Formula & Space group & Functional & Average volume per atom [Å³ per atom] & measured \\
\hline
NiCu5 & Amm2, orthorhombic & MACE-MPA-0 (machine-learned potential) & 11.8 & - \\
Be3HgTe4 & P-43m, cubic & MACE-MPA-0 (machine-learned potential) & 26.0 & - \\
Sc6Fe3Zn3B2C & C2/m, monoclinic & PBEsol & 15.3 & - \\
Sn2HgS3 & I4/mmm, tetragonal & PET-OMat-S (machine-learned potential) & 23.8 & - \\
Ag2AuIn & Fm-3m, cubic & MACE-MPA-0 (machine-learned potential) & 19.0 & - \\
CaRh2B2 & Fddd, orthorhombic & r²SCAN+SOC & 14.4 & volume 14.29 Å³/atom (diffraction) \\
HfPt6Ga & P4/mmm, tetragonal & HISS & 15.3 & - \\
Sr4SbBr5 & C2/m & HSE06 & 39.4 & - \\
Au4Ag4Sn & I4/mmm, tetragonal & r²SCAN & 18.0 & - \\
Au2Ag7 & P-62m & EAM (force field) & 17.3 & - \\
scheelite-type YAsO4 & I41/a & HSE06 & 11.6 & YAsO4 (I41/amd): volume 12.40 Å³/atom (diffraction) \\
Mg6ZnGa2 & P-62m, hexagonal & PBEsol & 19.4 & - \\
Rb2PdSSe & Cmc21, orthorhombic & r²SCAN+D3(BJ)-ATM & 28.4 & - \\
La2Zn4Ge2CN & C2/m, monoclinic & AM05 & 16.9 & - \\
La3AgO6 & P2/m, monoclinic & MACE-MPA-0 (machine-learned potential) & 15.9 & - \\
Po3Se & Im-3m, cubic & PBEsol & 32.3 & - \\